Compound & Symmetry & Case & expt. & Theory & Remark & Result \\
\hline
SnGeSe4 & C2/m & +0.75% biaxial strain in the (100) plane & - & PET-OMAD-S+D3(BJ) (machine-learned potential) & doubtful: it relaxed to a cell whose proportions differ from the given one's by over 8% & softest optical mode frequency at q = 0 (negative if unstable) 62.68 cm⁻¹ \\
hexagonal Zr$_2$N$_2$Te & P6$_3$/mmc & - & - & SevenNet-0 (machine-learned potential) & - & softest optical mode frequency at q = 0 (negative if unstable) 56.48 cm⁻¹ \\
tetragonal Ru$_3$Ga & I4/mmm & - & - & DFT (r2SCAN) & - & softest optical mode frequency at q = 0 (negative if unstable) 113.3 cm⁻¹ \\
pseudobrookite-type Al$_2$TiO$_5$ & - & - & thermal conductivity 2 W/(m K) & DFT-PBEsol & - & softest optical mode frequency at q = 0 (negative if unstable) 169.0 cm⁻¹; Tr(κ$_L$)/3 at 300 K 13.21 W m-1 K-1; direction-averaged lattice contribution to the thermal conductivity at 300 K with every element isotopically pure 13.25 W m-1 K-1 \\
tetragonal KNaMg$_2$Bi$_2$ & P4mm & - & - & DFT-PBEsol & - & softest optical mode frequency at q = 0 (negative if unstable) 55.02 cm⁻¹ \\
ScInW2O8 & P-3m1 & at 2 GPa & - & DFT-PBEsol & - & softest optical mode frequency at q = 0 (negative if unstable) 15.14 cm⁻¹; average electronic part of the relative permittivity 3.838; long-wavelength index of refraction (isotropic average) 1.959; birefringence Δn (n$_e$ − n$_o$) -0.102 \\
tetragonal zircon BiVO4 & I41/amd & - & BiVO4 (C2/c): thermal conductivity 1.74 W/(m K) (polycrystal, 96% dense, 295 K, laser flash diffusivity with DSC heat capacity) & DFT-PBEsol & - & softest optical mode frequency at q = 0 (negative if unstable) 71.01 cm⁻¹; Tr(κ$_L$)/3 at 300 K 2.529 W m-1 K-1; κ$_{lat}$ ⊥ c at 300 K 2.203 W m-1 K-1; lattice thermal conductivity in the c direction at 300 K 3.182 W m-1 K-1; direction-averaged lattice contribution to the thermal conductivity at 300 K with every element isotopically pure 2.530 W m-1 K-1 \\
tetragonal Rh$_2$ZnGa & P4/mmm & - & - & HSE12s & - & softest optical mode frequency at q = 0 (negative if unstable) 134.5 cm⁻¹ \\